Simulation summary

formula	space group	measured	functional	result
LuNi2Cu2Be	Cmmm	-	DFT (PBEsol)	bulk modulus K 146 GPa
GeF2	P212121	volume 16.73 Å³/atom (diffraction)	r²SCAN+D4	volume per atom 16 Å3/atom